rev-vdW-DF2 gives Mo2WNbSe8 (space group Pmm2) ((010) plane strained biaxially by +3%) (remark: doubtful) a density of states within about 0.4 eV of the Fermi level of 0.278 states/eV per atom.
DFT (r2SCAN) gives Au8Sb3As (space group P4mm) a density of states within about 0.4 eV of the Fermi level of 0.399 states/eV per atom.
rSCAN predicts that TaVGe4 (space group Pmc2_1) (ε_[001] = +1%, uniaxial) has a density of states within about 0.4 eV of the Fermi level of 0.535 states/eV per atom.
rev-vdW-DF2 predicts that VMnNP (space group Cc) ((001) plane strained biaxially by +0.8%) (remark: doubtful: the average over energy may be far from the value at the Fermi level itself, and can even change the other way) has a density of states within about 0.4 eV of the Fermi level of 0.798 states/eV per atom.
DFT (PBE) gives pyrite palladium diselenide (-2.4% axial strain along [110] at fixed cross-section) a density of states within about 0.4 eV of the Fermi level of 0.577 states/eV per atom.
DFT (PBEsol) predicts that RhCo (space group Fd-3m) has a density of states within about 0.4 eV of the Fermi level of 1.333 states/eV per atom, a spin polarisation near the Fermi level of -29.47 % and a largest spin moment on one atom of 1.835 μB.
SCAN predicts that TiWO4 (space group Pmmm) ((100) plane strained biaxially by -1.5%) has a density of states within about 0.4 eV of the Fermi level of 0.475 states/eV per atom.
r2SCAN+rVV10 predicts that GeFe2O4 (space group Fd-3m) (no spin) (remark: doubtful) has a density of states within about 0.4 eV of the Fermi level of 0.517 states/eV per atom.
DFT (PBEsol) predicts that MgGePb2N4 (space group C2) has a density of states within about 0.4 eV of the Fermi level of 0.212 states/eV per atom.
DFT (PBEsol) predicts that Sr3Ir2O7 (space group Ccce) (+2% uniaxial strain along [100]) (remark: doubtful) has a density of states within about 0.4 eV of the Fermi level of 0.512 states/eV per atom.
DFT (LDA) predicts that Hf4CN (space group P2/c) (lattice fixed to that of Ti4CN) has a density of states within about 0.4 eV of the Fermi level of 0.440 states/eV per atom.
DFT (PBE) gives Hf5TaC4Si2 (space group P-3m1) a density of states within about 0.4 eV of the Fermi level of 0.260 states/eV per atom.
vdW-DF-C09 predicts that Al8TaTi3 (space group Imm2) ((010) plane strained biaxially by -2%) has a density of states within about 0.4 eV of the Fermi level of 0.458 states/eV per atom.
DFT (r2SCAN) predicts that Nb5Ge3 (space group I4/mcm) ((001) plane strained biaxially by -1%) has a density of states within about 0.4 eV of the Fermi level of 0.393 states/eV per atom, an energy relative to the unstrained cell of 4.100 meV/atom and a mean in-plane stress, positive in tension of -3.812 GPa.
PBE+D3(BJ) predicts that Pt2SSe3 (space group Pm) (remark: doubtful) has a density of states within about 0.4 eV of the Fermi level of 0.220 states/eV per atom.
revTPSS gives CrSb2 (chromium diantimonide) (space group Pnn2) a density of states within about 0.4 eV of the Fermi level of 0.298 states/eV per atom and a largest spin moment on one atom of 2.606 μB. As measured, CrSb2 (orthorhombic marcasite, Pnnm) has an ordered moment of 1.9 μB (for Cr, neutron diffraction).
DFT (PBEsol) gives NbTaO4 (space group Pmmm) (under 6 GPa) a density of states within about 0.4 eV of the Fermi level of 0.417 states/eV per atom.
WC gives WCoP (space group Pnma) a density of states within about 0.4 eV of the Fermi level of 0.606 states/eV per atom.
r2SCAN+rVV10 predicts that TiW2NbSe8 (space group Pmm2) has a density of states within about 0.4 eV of the Fermi level of 0.460 states/eV per atom.
DFT (PBE) gives Ni6HfGe3Si3 (space group P-6m2) ((0001) plane strained biaxially by -1.5%) a density of states within about 0.4 eV of the Fermi level of 0.571 states/eV per atom.
DFT (PBE) predicts that Nb3HfS8 (space group I-42m) (lattice fixed to that of HfZr3S8) (remark: doubtful) has a density of states within about 0.4 eV of the Fermi level of 0.797 states/eV per atom.
DFT (LDA) gives ReMoW2S8 (space group P3m1) a density of states within about 0.4 eV of the Fermi level of 0.244 states/eV per atom.
DFT (r2SCAN) gives In8WSSe6 (space group P3m1) (at 1 GPa) a density of states within about 0.4 eV of the Fermi level of 0.233 states/eV per atom.
DFT (PBE) predicts that NiCoMn2 (space group Pmmm) ((010) plane strained biaxially by -1.2%) (remark: doubtful: the average over energy may be far from the value at the Fermi level itself, and can even change the other way) has a density of states within about 0.4 eV of the Fermi level of 1.297 states/eV per atom.
DFT (r2SCAN) predicts that L10 PdPt (remark: doubtful) has a density of states within about 0.4 eV of the Fermi level of 1.504 states/eV per atom and an energy relative to the R-3m order of 8.271 meV/atom.
PBE+D3(BJ) gives MoW2NbSe8 (space group P-6m2) ((0001) plane strained biaxially by -3%) (remark: doubtful) a density of states within about 0.4 eV of the Fermi level of 0.253 states/eV per atom.
DFT (PBEsol) gives Ta7ZrC8 (space group I4/mmm) ((001) plane strained biaxially by -1.2%) (remark: doubtful) a density of states within about 0.4 eV of the Fermi level of 0.290 states/eV per atom.
DFT (PBEsol) predicts that NbHf3O8 (space group P-4m2) (under 6 GPa) (remark: doubtful) has a density of states within about 0.4 eV of the Fermi level of 0.260 states/eV per atom.
DFT (PBEsol) gives MnNb4C2S4 (space group P2/m) (+3% axial strain along [100] at fixed cross-section) a density of states within about 0.4 eV of the Fermi level of 0.465 states/eV per atom, a spin polarisation near the Fermi level of -11.85 %, a largest spin moment on one atom of 1.909 μB, an energy relative to the unstrained cell of 9.805 meV/atom and a uniaxial stress, positive in tension of 7.683 GPa.
TPSS predicts that Y5Si3 (space group P63/mcm) has a density of states within about 0.4 eV of the Fermi level of 0.637 states/eV per atom.
MS2 gives Te2MoO9 (space group P4/mmm) (under 7.5 GPa) a density of states within about 0.4 eV of the Fermi level of 0.114 states/eV per atom.
DFT (r2SCAN) gives NbTa2TiO8 (space group Cmmm) (under 4 GPa) a density of states within about 0.4 eV of the Fermi level of 0.513 states/eV per atom.